Computed values

L12 YPt3 (space group Pm-3m) by r2SCAN => E_f -1.06 eV atom⁻¹ [experimental value: formation enthalpy -347.6 kJ/mol (direct synthesis calorimetry)]
monoclinic europium(III) tungstate (space group C2/c, no. 15) by r2SCANh => E_f -2.64 eV atom⁻¹
A15 GaMo3 (space group Pm-3n, no. 223) by B3LYP => E_f -0.12 eV atom⁻¹ [experimental value: formation enthalpy -66.4 kJ/mol (powder, high-temperature direct synthesis calorimetry)]
γ-indium monoselenide (space group R3m, no. 160) by rev-vdW-DF2 => E_f -0.49 eV atom⁻¹ [experimental value: formation enthalpy -118 kJ/mol, or -0.6115 eV/atom (rhombohedral, 298 K)]